Calculations on the La-Ni-Zn compound La₂Ni₄Zn₃ (R3̄m) with PBE yield a volume per atom of 17 Å³ per atom.
When YBi2Cu2O4Se2 (I4/mmm) is measured, the volume is 16.58 Å³/atom (diffraction). Calculations on YBi₂Cu₂O₄Se₂ (I4/mmm) with r2SCAN+rVV10 yield a volume per atom of 17 Å³ per atom.
Calculations on ScOCl (P4/nmm) with rev-vdW-DF2 yield a volume per atom of 16 Å³ per atom.
Calculations on Gd₇O₃N₅ (Cm) with PBE yield a volume per atom of 16 Å³ per atom.
In the lab, BiOBr (P4/nmm) shows a volume of 20.64 Å³/atom (diffraction). Calculations on tetragonal BiOBr (P4/nmm) with r2SCAN+rVV10 yield a volume per atom of 21 Å³ per atom.
With r2SCAN, we obtain for the Ti-Nb compound Ti₇Nb₂ (P6̄2m) a volume per atom of 17 Å³ per atom.
Calculations on the lithium strontium nickel fluoride LiSrNiF₆ (Pmmm) with r2SCAN+U yield a volume per atom of 13 Å³ per atom.
With r2SCAN, we obtain for Co2ZrPb (Fm-3m) a volume per atom of 16 Å³ per atom.